When WPt4 (I4/m) (+2.4% biaxial strain in the (110) plane) is calculated with LDA, the electronic DOS in a window of about ±0.2 eV centered on the Fermi energy is 0.871 states/eV per atom.
When Mn3Si (manganese silicide) (Pm-3n, cubic) (at 4 GPa) is calculated with PBEsol, the electronic DOS in a window of about ±0.2 eV centered on the Fermi energy is 1.388 states/eV per atom, the spin polarisation near the Fermi level is 33.70 % and the max. atomic spin moment m_s is 0.505 μ_B. Measurements on Mn3Si (D0_3, Fm-3m) at ambient pressure find an ordered moment of 0.19 μB (for Mn, 4.2 K, B/D sites).
When VNi3 intermetallic (P63/mmc, hexagonal) (on the lattice of VCu3) is calculated with r2SCAN, the electronic DOS in a window of about ±0.2 eV centered on the Fermi energy is 0.976 states/eV per atom and the max. atomic spin moment m_s is 1.100 μ_B.
We ran HSE06 on Cu3Ag (P63/mmc) and found that its electronic DOS in a window of about ±0.2 eV centered on the Fermi energy is 0.237 states/eV per atom.
We ran optB88-vdW on Nb2ZrSeTe5 (P3m1, trigonal) (+2.4% biaxial strain in the (0001) plane) and found that its electronic DOS in a window of about ±0.2 eV centered on the Fermi energy is 0.714 states/eV per atom.
When CrPt6Al intermetallic (P4/mmm, tetragonal) is calculated with r2SCAN, the electronic DOS in a window of about ±0.2 eV centered on the Fermi energy is 1.005 states/eV per atom, the spin polarisation near the Fermi level is 39.49 % and the max. atomic spin moment m_s is 3.298 μ_B.
We ran r2SCAN on rock-salt UAs and found that its electronic DOS in a window of about ±0.2 eV centered on the Fermi energy is 1.513 states/eV per atom, its average Fermi velocity is 1.382 10⁵ m/s, its spin polarisation near the Fermi level is 82.73 % and its max. atomic spin moment m_s is 2.488 μ_B. In experiments on it, the ordered moment is 2.25 μB (for U).
When Ca2LaPt2PdGa3 (Amm2, orthorhombic) is calculated with HSE06, the electronic DOS in a window of about ±0.2 eV centered on the Fermi energy is 0.437 states/eV per atom.
We ran PBEsol on TaW3C2N2 (Cm, monoclinic) and found that its electronic DOS in a window of about ±0.2 eV centered on the Fermi energy is 0.220 states/eV per atom.
When 1T-NbS2 (P-3m1, trigonal) (+2.4% uniaxial strain along [1-100], other dimensions held) is calculated with GFN1-xTB (tight binding), the electronic DOS in a window of about ±0.2 eV centered on the Fermi energy is 1.155 states/eV per atom, the average Fermi velocity is 1.958 10⁵ m/s, the E_strain is 3.163 meV per atom and the stress along the uniaxial loading direction (positive for tension) is 2.457 GPa.
We ran r2SCAN on SrMgAg5 intermetallic (I-4m2, tetragonal) (+1% biaxial strain in the (001) plane, other dimensions held) and found that its electronic DOS in a window of about ±0.2 eV centered on the Fermi energy is 0.364 states/eV per atom, its E_strain is 1.940 meV per atom and its average in-plane normal stress (+ tensile, − compressive) is 1.481 GPa.
When Ba2PtNiS6 (barium platinum nickel sulfide) (Fm-3m, cubic) (at 2 GPa) is calculated with LAK, the electronic DOS in a window of about ±0.2 eV centered on the Fermi energy is 1.023 states/eV per atom.
When LaTa2Ge2 (lanthanum tantalum germanide) (I4/mmm, tetragonal) is calculated with PBEsol, the electronic DOS in a window of about ±0.2 eV centered on the Fermi energy is 0.334 states/eV per atom.
We ran revTPSS on PtPd3Ni2Si3 (platinum palladium nickel silicide) (Amm2, orthorhombic) (+1.5% biaxial strain in the (001) plane, other dimensions held) and found that its electronic DOS in a window of about ±0.2 eV centered on the Fermi energy is 0.251 states/eV per atom.
When PtTe5 (platinum telluride) (Cmmm, orthorhombic) is calculated with HSE06, the electronic DOS in a window of about ±0.2 eV centered on the Fermi energy is 0.238 states/eV per atom.
We ran HSE06+D3(BJ) on TaO2 (tantalum oxide) (P-3m1, trigonal) and found that its electronic DOS in a window of about ±0.2 eV centered on the Fermi energy is 0.471 states/eV per atom and its average Fermi velocity is 4.635 10⁵ m/s.
We ran r2SCAN on Rh3AgCu4 intermetallic (P2/m, monoclinic) and found that its electronic DOS in a window of about ±0.2 eV centered on the Fermi energy is 0.771 states/eV per atom.
When ZnPbSn4N2 (zinc lead tin nitride) (P-6m2, hexagonal) is calculated with rev-vdW-DF2, the electronic DOS in a window of about ±0.2 eV centered on the Fermi energy is 0.320 states/eV per atom.
When ordered FeSi0.5Ge0.5 (P21, monoclinic) is calculated with PBEsol, the electronic DOS in a window of about ±0.2 eV centered on the Fermi energy is 0.968 states/eV per atom, the spin polarisation near the Fermi level is -33.99 % and the max. atomic spin moment m_s is 0.975 μ_B.
When InBPSb (P-4m2, tetragonal) is calculated with r2SCAN (remark: doubtful), the electronic DOS in a window of about ±0.2 eV centered on the Fermi energy is 0.270 states/eV per atom.
We ran PBEsol on HfNi3Si4 (hafnium nickel silicide) (Pm, monoclinic) and found that its electronic DOS in a window of about ±0.2 eV centered on the Fermi energy is 0.388 states/eV per atom.
When Ni2Ag2In5Bi intermetallic (P3m1, trigonal) is calculated with BEEF-vdW, the electronic DOS in a window of about ±0.2 eV centered on the Fermi energy is 0.478 states/eV per atom.
When PtZn2Ag2 intermetallic (Cm, monoclinic) is calculated with HSE06, the electronic DOS in a window of about ±0.2 eV centered on the Fermi energy is 0.207 states/eV per atom.
We ran mBEEF on Ti5Ga2C3 (titanium gallium carbide) (R-3m, rhombohedral) and found that its electronic DOS in a window of about ±0.2 eV centered on the Fermi energy is 0.301 states/eV per atom.